Simulation summary

ordered Sn₀.₃₇₅Si₀.₆₂₅ in P-43m, No. 215 was studied in GGA-PBEsol, where its atomic volume equals 25.0 Å3/atom. Ga₆NP₅ in P31m, No. 157 was studied in GGA-PBE, where its atomic volume equals 19.0 Å3/atom. As₂Nb in C2/m, No. 12 was studied in GGA-PBE, where its atomic volume equals 18.4 Å3/atom. In the lab, As2Nb (C2/m) shows a volume of 18.01 Å³/atom (295 K, diffraction). BiCdClO₂ in P2₁/m, No. 11 was studied in PET-MAD-S 1.6+D3(BJ) (machine-learned potential), where its atomic volume equals 18.5 Å3/atom. Measurements on it find a volume of 18.65 Å³/atom (293 K, diffraction). Ca₃NSi in Pm-3m, No. 221 was studied in LDA, where its atomic volume equals 20.6 Å3/atom. L12 Pd₃Ti was studied in MACE-MPA-0 (machine-learned potential), where its atomic volume equals 15.1 Å3/atom. Measurements on Pd3Ti (Pm-3m) find a volume of 13.94 Å³/atom (diffraction). SnGeSi10 in Pm was studied in PET-MAD-S 1.6 (machine-learned potential), where its atomic volume equals 21.4 Å3/atom. L12 Au₃Ni was studied in GGA-PBE, where its atomic volume equals 16.5 Å3/atom.